{"formula": "NiI3", "sg": "No. 150", "xc": "MACE-MPA-0 (machine-learned potential)", "volume [Å³ per atom]": 32.8}
{"formula": "LaMnO3", "sg": "No. 167", "xc": "CHGNet 0.3.0 (machine-learned potential)", "volume [Å³ per atom]": 12.5, "measured": "volume = 11.60 Å³/atom (diffraction)"}
{"formula": "Fe", "sg": "No. 225", "xc": "DFT (PBEsol)", "volume [Å³ per atom]": 10.0, "measured": "volume = 11.58 Å³/atom (diffraction)"}
{"formula": "VIr8Ni2", "sg": "C2/m", "xc": "DFT (r2SCAN)", "volume [Å³ per atom]": 13.5}